Calculated properties

With DFT (r2SCAN), we obtain for CuTaS3 (space group Pnma) a lattice constant a of 9.552 Å, a lattice constant b of 3.513 Å, a lattice constant c of 11.89 Å, a density of 5.673 g/cm³, a mean distance to the nearest neighbour of 2.277 Å and a shortest distance from S to its first shell of neighbours of 2.271 Å. Measurements on CuTaS3 (Pnma) find a = 9.49, b = 3.53, c = 11.82 Å (diffraction, on the paper's own axes). Calculations on TiW2NbSi4 (space group Pmm2) (+1.6% uniaxial strain along [100]) with revTPSS yield a density of states within about 0.2 eV of the Fermi level of 0.482 states/eV per atom. Calculations on HgCdCl4 (space group P-4m2, #115) with r2SCAN+D3(BJ) yield a mean electron mass of 0.33 electron masses. Calculations on Ti3ZrSi4 (space group Pm, #6) (uniaxial [100] strain of -1.2%) with DFT-PBEsol yield a lattice constant a of 4.995 Å, a lattice constant b of 3.667 Å, a lattice constant c of 6.618 Å, a density of 4.756 g/cm³, a mean distance to the nearest neighbour of 2.492 Å and a shortest distance from Ti to its first shell of neighbours of 2.545 Å. Calculations on Sr2HfZrO6 (space group P4/mbm) (+2.4% biaxial strain in the (001) plane) with PET-OMAD-S (machine-learned potential) yield an energy relative to the unstrained cell of 13.52 meV/atom and a mean in-plane stress, positive in tension of 6.431 GPa. Calculations on Pd5La (space group P6/mmm, #191) (+1.5% biaxial strain parallel to (0001)) with DFT (r2SCAN) yield a strain normal to the (0001) plane of -1.381 %. With PET-OMat-S (machine-learned potential), we obtain for NbTa2C3 (space group C2/c, #15) a shear modulus (Hill average) of 173.0 GPa, a Young's modulus (Hill average) of 436.6 GPa, a highest zone-centre vibration of the computed cell of 652.3 cm⁻¹, an energy relative to the Immm order of 0.041 meV/atom, a Poisson's ratio (Hill average) of 0.262 and a longitudinal speed of sound in a polycrystal of 6.680 km/s. Calculations on Na4Mg2SeS3 (space group Pmm2) with DFT-PBEsol yield a volume of 25.3 Å³ per atom.